First-principles data

When Cu2FeSiTe4 [Fmm2] is calculated with mBJ, the largest single-site spin moment (m_max) is 3.162 Bohr magnetons.
We ran DFT-LDA on CsCl-type sodium fluoride and found that its calculated minimum direct band gap is 6.451 eV. When NaF (Fm-3m) is measured, the band gap is 11.5 eV (approximate).
We ran GGA-PBE on Fe3Co2Ni [Cmmm, #65] (+1% biaxial strain in the (001) plane) and found that its length of lattice vector a is 3.939 Å, its b-axis lattice constant is 11.83 Å, its unit-cell parameter c is 2.964 Å, its density is 8.275 g/cm³, its mean nearest-neighbour distance is 2.456 Å and its minimum first-shell distance around Fe is 2.447 Å.
When NbTaCSi [Pmm2] is calculated with MACE-MPA-0 (machine-learned potential), the shear modulus (VRH average) is 47.64 GPa, the VRH-averaged elastic modulus E is 129.6 GPa, the ν_H is 0.360, the polycrystalline longitudinal sound velocity is 4.934 km s⁻¹, the polycrystalline transverse sound velocity is 2.305 km s⁻¹ and the Debye temperature from elastic constants is 316.6 K.
We ran HSE on silica (SiO2) [Pna21, #33] (+2.25% shear strain between [100] and [010]) and found that its calculated minimum direct band gap is 7.431 eV. Experiment gives unstrained SiO2 (P42/mnm) an optical gap of 8.75 eV (single crystal, 290 K, optical absorption threshold).
When Hf3TiO8 [P4/mmm] is calculated with GGA-PBE, the length of lattice vector a is 3.563 Å, the unit-cell parameter c is 10.07 Å, the density is 9.236 g/cm³, the mean nearest-neighbour distance is 2.174 Å, the minimum first-shell distance around Ti is 2.150 Å and the d_max from Ti to its first coordination shell is 2.150 Å.
We ran GFN1-xTB (tight binding) on Sn7Si5 [P3m1, #156] and found that its atomic volume is 28.2 Å^3/atom.
When TiVO4 [P-421m, #113] is calculated with GGA-PBE, the D(E) averaged from about 0.4 eV below to about 0.4 eV above E_F is 0.395 states/eV per atom, the spin polarization around the Fermi energy is 89.70 % and the largest single-site spin moment (m_max) is 0.963 Bohr magnetons.
When an isolated sheet of HfSSe is calculated with WC (remark: doubtful), the VBM depth below vacuum is 5.96 eV.
We ran GGA-PBE on PbSiGe2 [P3m1] and found that its total density of states (TDOS) at E_F is 0.227 states/eV per atom and its average Fermi velocity is 4.157 10⁵ m/s.
We ran GGA-PBEsol on ordered Sn0.75Si0.25C [Amm2, #38] (Imm2 order) (remark: doubtful: it includes the strain energy of another functional's geometry) and found that its total-energy difference E − E(ordered P-43m) is 33.23 meV/atom.
When hexagonal boron nitride (+2% biaxial strain in the (0001) plane) is calculated with GW (G0W0 from LDA), the calculated energy gap is 4.73 eV. As measured, unstrained BN (hexagonal, P63/mmc) has a band gap of 6.4 eV (approximate).
When cubic BaZrO3 [Pm-3m] (-0.8% biaxial strain in the (110) plane) is calculated with PET-OMAD-S (machine-learned potential), the atomic volume is 14.5 Å^3/atom. Experimentally, unstrained BaZrO3 (Pm-3m) has a volume of 14.73 Å³/atom (diffraction).
We ran PBE+U on Cs3V3C2O12 [P-62m, #189] and found that its net magnetic moment μ is 0.10 μB/atom.
We ran GGA-PBE on an isolated sheet of ordered SnPtS2Te1.5Se0.5 (+4.5% uniaxial strain along a shortest lattice vector) (remark: doubtful) and found that its work function Φ is 4.72 eV.
We ran GGA-PBE on Fe3Co2Ni7 [Pmmm, #47] (-3% biaxial strain in the (001) plane) and found that its d_max from Fe to its first coordination shell is 2.530 Å and its strain component in the direction normal to (001) is 3.474 %.
We ran GGA-PBE on TaNbO5 [Cmcm] and found that its atomic volume is 19.2 Å^3/atom.
We ran GGA-PBEsol on AlB2-type lutetium diboride [P6/mmm, #191] (-1% biaxial strain in the (0001) plane) and found that its D(E) averaged from about 0.2 eV below to about 0.2 eV above E_F is 0.295 states/eV per atom, its average Fermi velocity is 6.883 10⁵ m/s, its strain energy is 3.410 meV/atom and its ⟨σ_∥⟩ (tension positive) is -4.750 GPa.
We ran GGA-PBE on alpha-manganese sulfide [Fm-3m, #225] (remark: not the ground state) and found that its density is 4.386 g/cm³, its mean nearest-neighbour distance is 2.544 Å, its length of lattice vector a is 5.089 Å and its ⟨d⟩ from the Mn site to its 6 NNs is 2.544 Å. As measured, it has a density of 4.04 g/cm³ (293 K) and a = 5.2 Å (face-centred cubic, X-ray diffraction).
When Zn3SSeTe [P3m1] is calculated with revPBE+D3(BJ) (remark: doubtful: it includes the strain energy of another functional's geometry), the E_f is -0.55 eV per atom.
When NiCu3As2 [P-4m2, #115] is calculated with RPBE, the D(E) averaged from about 0.2 eV below to about 0.2 eV above E_F is 0.394 states/eV per atom.
We ran GGA-PBEsol on YInF6 [P4/mmm, #123] (-1.5% biaxial strain in the (110) plane) and found that its atomic volume is 18.8 Å^3/atom.
We ran GGA-PBE on Na4AuCuP2 [C2/m, #12] (-1.5% biaxial strain in the (100) plane) and found that its length of lattice vector a is 7.005 Å, its b-axis lattice constant is 8.600 Å, its unit-cell parameter c is 5.424 Å, its density is 4.213 g/cm³, its mean nearest-neighbour distance is 2.613 Å and its minimum first-shell distance around P is 2.258 Å.
We ran PET-MAD-S 1.6 (machine-learned potential) on β-Ti3Au [Pm-3n] (-0.8% biaxial strain in the (001) plane) and found that its atomic volume is 16.4 Å^3/atom. Experiment gives unstrained Ti3Au (Pm-3n) a volume of 16.54 Å³/atom (diffraction).
When SnMoS4 [P-6m2, #187] is calculated with PET-OMat-S (machine-learned potential) (remark: doubtful: it includes the strain energy of another functional's geometry), the E_f is -0.36 eV per atom.
We ran r²SCAN on GeTi2O4 [Fd-3m] (remark: doubtful: it includes the strain energy of another functional's geometry) and found that its E_f is -2.37 eV per atom.
We ran revPBE+D3(BJ) on aluminum nitride (AlN) (+0.5% biaxial strain in the (10-10) plane) and found that its atomic volume is 10.2 Å^3/atom. In experiments on unstrained AlN (P63mc), the volume is 10.43 Å³/atom (diffraction).
When ordered PbHf0.5Ti0.5O3 [Fm-3m, #225] (-0.75% biaxial strain in the (001) plane) is calculated with DFT-LDA, the calculated minimum direct band gap is 2.378 eV.
When In2PN [P-4m2] is calculated with MACE-MPA-0 (machine-learned potential), the atomic volume is 20.5 Å^3/atom.
When WReTe4 [P-6m2, #187] (at 3 GPa) is calculated with DFT-LDA, the D(E) averaged from about 0.2 eV below to about 0.2 eV above E_F is 0.645 states/eV per atom.
When ZrGeSi4N8 [Pm] is calculated with GFN1-xTB (tight binding), the atomic volume is 12.0 Å^3/atom.
We ran r²SCAN on In2Ge2O7 [Fd-3m] (+3.6% biaxial strain in the (001) plane) and found that its density is 6.633 g/cm³, its mean nearest-neighbour distance is 1.977 Å, its minimum first-shell distance around In is 2.148 Å, its d_max from In to its first coordination shell is 2.148 Å and its strain component in the direction normal to (001) is -2.115 %.